DFT results

Compound & Symmetry & Functional & Result & measured \\
\hline
BaAu2 intermetallic & P6/mmm & PBE & volume 29 Å³ per atom & volume = 27.44 Å³/atom (diffraction) \\
Sc2AuSi2 & I4/mmm & PBE & magnetic moment 0.0 μB per atom & - \\
La5Pb3Se (lanthanum lead selenide) & P63/mcm & r²SCAN & shear modulus 31 GPa; Young's modulus 78 GPa & - \\
MnInSb2 (manganese indium antimonide) & I-42d & r²SCAN & volume 32 Å³ per atom & - \\
FeZrF6 & P-1 & r2SCAN+U & density 3.51 g/cm³; energy above competing phases 20 meV/atom & - \\
LaRuSiH & P4/nmm & r²SCAN & bulk modulus 90 GPa & - \\
Cu2OCl2 & Fddd & r²SCAN & volume 18 Å³ per atom & volume = 17.32 Å³/atom (293 K, diffraction) \\
VNi6Si & P4/mmm & r²SCAN & formation energy -0.3 eV per atom & - \\
CsNbB2O6 & Pmn21 & r²SCAN & volume 15 Å³ per atom & volume = 14.58 Å³/atom (diffraction) \\
ordered K1.25Na0.75PtAs2 & Pmm2 & HSE06 & theoretical least direct gap 0.78 eV & - \\
ThGaAl intermetallic & P63/mmc & r²SCAN & formation energy -0.6 eV per atom & - \\
VCO3 & R-3c & r2SCAN+U & density 3.76 g/cm³; energy above competing phases 29 meV/atom & - \\